Y₄Se₃S in Pm3̄m; DFT-r2SCAN; heat of formation -2.08 eV/atom
In₅P₂As₃ in I4̄m2; MGGAC; electron effective mass m* 0.08 m0
Ga4BiSb3 in P-43m; DFT (LDA); volume 28.4 Å³ per atom
LaSe₂ (lanthanum diselenide) in Immm; PET-OMat-S (machine-learned potential); heat of formation -1.71 eV/atom
HfNbV4 in F-43m; DFT-HSE06; volume 15.3 Å³ per atom
Ge₃SnC₄ in Pm; GFN1-xTB (tight binding); lowest optical phonon frequency at Γ (imaginary shown as negative) 72.82 cm-1
ZrFe₄Pd in F4̄3m; DFT-PBEsol; lowest optical phonon frequency at Γ (imaginary shown as negative) 143.7 cm-1
Ag₂AlGaS₄ in I4̄; r2SCAN+D3(BJ)-ATM; static relative permittivity 8.2
wurtzite MnO in P63mc; r2SCAN+SOC (remark: not the ground state); density of states N(E) averaged over approximately E_F ± 0.2 eV 0.045 states/eV per atom; largest atomic spin magnetic moment 4.495 Bohr magnetons; largest orbital moment magnitude on any atom 0.002 Bohr magnetons; vs observed: MnO (rhombohedrally distorted rocksalt, antiferromagnetic, Fm-3m): ordered moment 4.55 μB (for Mn, 7.7 K, neutron powder diffraction)
Sc₂HfTe₄ in Cmmm, +2% biaxial strain in the (001) plane; DFT-r2SCAN; lattice parameter along the a axis 8.554 Å; b-axis lattice constant 11.78 Å; cell parameter along the c axis 4.022 Å; D_calc 6.382 g/cc; avg. NN distance r_NN 2.929 Å; minimum first-shell distance around Te 2.920 Å
SrSiF₆ (strontium fluorosilicate) in Fm3̄m; DFT-r2SCAN; heat of formation -3.77 eV/atom
CoNi2 in I4/mmm, +1% biaxial strain in the (001) plane; optB88-vdW; density of states N(E) averaged over approximately E_F ± 0.2 eV 1.080 states/eV per atom; mean Fermi velocity ⟨v_F⟩ 3.146 10⁵ m/s; electron spin polarization in an energy window around E_F -70.95 %; largest atomic spin magnetic moment 1.691 Bohr magnetons; E_strain 1.843 meV atom⁻¹; average in-plane normal stress (+ tensile, − compressive) 2.698 GPa
AlScInN₃ in P2/m; DFT-r2SCAN; theoretical bandgap energy 1.78 eV
TiNbGeC in P6̄m2; PET-OMat-S (machine-learned potential); lowest optical phonon frequency at Γ (imaginary shown as negative) 96.19 cm-1
CsBrF₂ in Pnnm; evGW0@r2SCAN; theoretical bandgap energy 8.15 eV
LaCuOTe (lanthanum copper oxytelluride) in P4/nmm; DFT-r2SCAN; volume 20.5 Å³ per atom
Zr3V3SiAs2 in P-62m, on the lattice of Zr3Ti3SiAs2; DFT-r2SCAN; avg. NN distance r_NN 2.664 Å; ⟨d⟩ from the V site to its 12 NNs 2.909 Å
InNbO₄ (indium niobate) in Pnc2; r2SCAN+D3(BJ)-ATM; static relative permittivity 19.2
BiO₂ (bismuth tetroxide) in C2/c; DFT (LDA); volume 13.9 Å³ per atom; vs observed: volume 13.98 Å³/atom (diffraction)
In3AlAsP3 in Pmm2; DFT-r2SCAN; volume 25.0 Å³ per atom
Ni5Al3 in Cmmm, +3% biaxial strain in the (010) plane; DFT (LDA) (remark: without LO-TO splitting); ω_max(Γ) 386 cm-1
NbW in Amm2; DFT-r2SCAN (remark: doubtful); density of states N(E) averaged over approximately E_F ± 0.2 eV 0.660 states/eV per atom
TiRuAl in Cmcm; r2SCAN+SOC; density of states N(E) averaged over approximately E_F ± 0.2 eV 0.592 states/eV per atom
VMo₂P₃ in R32; vdW-DF-cx (remark: doubtful: it includes the strain energy of another functional's geometry); heat of formation -0.76 eV/atom
BaPdLiIn in R3m; DFT-PBEsol (remark: without LO-TO splitting); ω_max(Γ) 385 cm-1
CsKScBiS₄ in P2/m; DFT-PBEsol; reciprocal of the direction-averaged inverse hole effective mass 0.768 m0; polycrystalline shear modulus in the Voigt-Reuss-Hill approximation 27.03 GPa; Young's modulus (Voigt–Reuss–Hill average) 67.92 GPa; ν_VRH 0.257; isotropic aggregate V_P 4.313 km s⁻¹
BaMg2S3 in Immm; WC (remark: doubtful: it includes the strain energy of another functional's geometry); heat of formation -1.70 eV/atom
CsAgF₂ in R3̄m; DFT-r2SCAN; electron effective mass m* 0.96 m0
Be₂Zn₃Se₄Te in Imm2; DFT-r2SCAN; heat of formation -0.77 eV/atom
Cs2H2SSe in Pm; evGW0@r2SCAN; theoretical bandgap energy 5.48 eV
Zn₄Se₃Te in P3m1; DFT-HSE06; theoretical smallest valence-to-conduction band gap at the same k-point 1.526 eV
CaMgIn₄O₈ in Pm; vdW-DF3-opt2 (remark: doubtful: it relaxed to a cell whose proportions differ from the given one's by over 8%); enthalpy of mixing ΔH_mix from the P21/m end members CaIn₂O₄ and MgIn₂O₄ 40.71 meV atom⁻¹